crystal; symmetry; case; expt.; method; remark; result
potassium trifluoromagnesate fluoroperovskite; -; -0.5% biaxial strain parallel to (110); -; DFT-PBE; -; "strain energy 0.486 meV/atom; average of the two in-plane principal stresses (tension taken as positive) -0.724 GPa"
3C-carborundum; -; -0.5% strain applied along the [001] axis; unstrained SiC (3C, F-43m): hole mass 0.45 m_e; PBE+D3(BJ); -; "direction-averaged hole mass mh (harmonic mean) 0.496 m₀; strain energy 0.327 meV/atom; uniaxial stress σ (positive in tension) -1.591 GPa"
ordered Si0.5Ge0.375Sn0.125; P3m1; -; -; SCAN; doubtful: it includes the strain energy of another functional's geometry; ΔHf 0.1 eV atom⁻¹
Ba2LaAg3O7; Pmmm; -; -; DFT-PBEsol; -; mean density of states in a window of roughly ±0.4 eV centred on EF 0.209 states/eV per atom
YAlN2; P-3m1; -; -; PET-OMat-S (machine-learned potential); -; "elastic modulus C44 113.1 GPa; ν (Hill average) 0.270; longitudinal sound velocity vl (polycrystalline) 7.697 km/s; transverse acoustic velocity vT in polycrystalline form 4.321 km/s; elastic Debye temperature θD 633.1 K"
cubic BaMoO3; -; +2% biaxial strain parallel to (110); -; DFT-PBEsol; without LO-TO splitting; top zone-centre optical mode 552 1/cm
NaLuTi2O6; Amm2; at 5 GPa; -; WC; -; volume per atom 11 Å³ per atom
Fe2O3; R-3c; -; a = 5.039, c = 13.76 Å (hematite), density 5.1 g/cm³ (293 K); DFT-PBE; -; "unit-cell parameter a 4.772 angstrom; lattice parameter c 13.31 angstrom; density ρ 6.061 g cm⁻³; average nearest-neighbor distance 1.895 angstrom; shortest center-to-vertex distance in the Fe coordination polyhedron 1.895 angstrom; largest Fe–ligand distance in the first coordination shell 1.962 angstrom"
MgZnCu; Imma; -; -; DFT-r2SCAN; -; mean density of states in a window of roughly ±0.2 eV centred on EF 0.216 states/eV per atom
NbCo; P-6m2; -; -; DFT-PBEsol; -; volume per atom 14 Å³ per atom
NbBSi2; R3m; -; -; PET-OMat-S (machine-learned potential); doubtful: it relaxed to a cell whose proportions differ from the given one's by over 8%; "Voigt–Reuss–Hill shear modulus 51.13 GPa; Young's modulus (Voigt–Reuss–Hill average) 136.8 GPa; elastic modulus C11 204.2 GPa; elastic modulus C12 96.72 GPa; elastic modulus C13 116.5 GPa; elastic modulus C33 192.0 GPa"
Mo2CoS4; C2/m; -2.25% biaxial strain parallel to (010); unstrained Mo2CoS4 (C2/m): volume 15.82 Å³/atom (diffraction); DFT-PBE; -; volume per atom 15 Å³ per atom
YLuB4C4; P4/m; -; -; DFT-PBEsol; -; volume per atom 10 Å³ per atom
AgLiTa2O6; Cmmm; -; -; DFT-PBEsol; -; direction-averaged hole mass mh (harmonic mean) 0.834 m₀
BePdF6; R-3; -; -; HSE06@PBE; -; theoretical electronic band gap 3.6 eV
layered α-lithium aluminium oxide; -; -; -; SCAN; -; theoretical electronic band gap 7.5 eV
ordered Ru3Ge0.5Sn0.5; R-3m; -; -; LAK; -; "mean density of states in a window of roughly ±0.2 eV centred on EF 0.586 states/eV per atom; spin polarization ratio near the Fermi energy 14.64 %; maximum site-projected spin moment 1.150 μB"
SnPtS4; -; isolated sheet, +1.2% equibiaxial in-plane strain; -; DFT-PBE; -; valence band maximum below the vacuum level 6.1 eV
Al3P2As; P3m1; under +1.12% shear between [11-20] and [1-100]; -; GW (G0W0@PBE); -; theoretical lowest direct band-gap energy E_dir 3.218 eV
O3-NaVS2; -; using the NaCrS2 cell parameters; -; DFT-PBEsol; without LO-TO splitting; top zone-centre optical mode 308 1/cm
Pb2WO5; C2/m; -; -; DFT-PBEsol; -; volume per atom 17 Å³ per atom
ZrGa2-type TiAl2; -; -1.5% biaxial strain parallel to (001); -; DFT-r2SCAN; -; mean density of states in a window of roughly ±0.2 eV centred on EF 0.370 states/eV per atom
LuGa2AlS6; R3; -; -; DFT (LDA); -; average electron effective mass 0.37 m₀
Ag2CoAlF7 weberite; -; -; a = 7.252, b = 10.16, c = 7.601 Å (powder, on the paper's own axes); PBE+U; -; "unit-cell parameter a 7.337 angstrom; unit cell dimension b 10.24 angstrom; lattice parameter c 7.798 angstrom"
wurtzite gallium monophosphide; -; +1% strain applied along the [1-100] axis; GaP (wurtzite, P63mc): band gap 2.13 eV (nanostructure, 4 K); DFT-PBE; -; theoretical electronic band gap 1.4 eV
D019 Ti3Ga; P63/mmc; -; -; WC; doubtful: it includes the strain energy of another functional's geometry; ΔHf -0.3 eV atom⁻¹
L10 iron palladium; -; -; ordered moment 3.01 μB (for Fe, extrapolated from room temperature to 0 K, by neutron diffraction); DFT-PBEsol; -; "mean density of states in a window of roughly ±0.2 eV centred on EF 0.636 states/eV per atom; ⟨vF⟩ 4.853 10⁵ m/s; spin polarization ratio near the Fermi energy -55.98 %; maximum site-projected spin moment 2.867 μB"
Ba3Zr2TiO9; P4/mmm; -; -; DFT-r2SCAN; doubtful; direction-averaged hole mass mh (harmonic mean) 1.369 m₀
Sc5AlN6; P-6m2; -; -; DFT-PBEsol; -; average electron effective mass 0.42 m₀
rock-salt germanium(II) selenide; Fm-3m; at 2 GPa; GeSe (Pnma) at ambient pressure: volume 22.91 Å³/atom (diffraction); PET-OMat-S (machine-learned potential); -; volume per atom 22 Å³ per atom
ordered GaSe0.5S0.5; P63mc; -; GaSe0.5S0.5 (alloy, P63/mmc): electronic permittivity 6.21 (single-oscillator fit of optical refractive index); PBE+D3(BJ); doubtful; "one-third of the trace of the high-frequency dielectric tensor 7.174; long-wavelength index of refraction (isotropic average) 2.679"
Si3Ge2Sn; P3m1; +1% biaxial strain parallel to (0001); -; GW (G0W0@PBE); -; theoretical lowest direct band-gap energy E_dir 0.508 eV